DD-r²SCANH gives Ba1 O7 Te2 Zn1 in Ama2 ((001) biaxial strain, ε = -2%) a calculated minimum direct band gap of 4.846 eV. mTASK gives TiSiC2 in P-4m2 (-1% uniaxial strain along [001]) a calculated minimum direct band gap of 0.852 eV. PBEsol+D3(BJ) gives coesite (silica) (-1% equibiaxial strain in (010)) a calculated minimum direct band gap of 6.058 eV. Experimentally, unstrained SiO2 (P42/mnm) has an optical gap of 8.75 eV (single crystal, 290 K, optical absorption threshold). r2SCAN gives orthorhombic B$_4$PAsSb$_2$ in #25 (pressurized to 4 GPa) a calculated minimum direct band gap of 0.351 eV.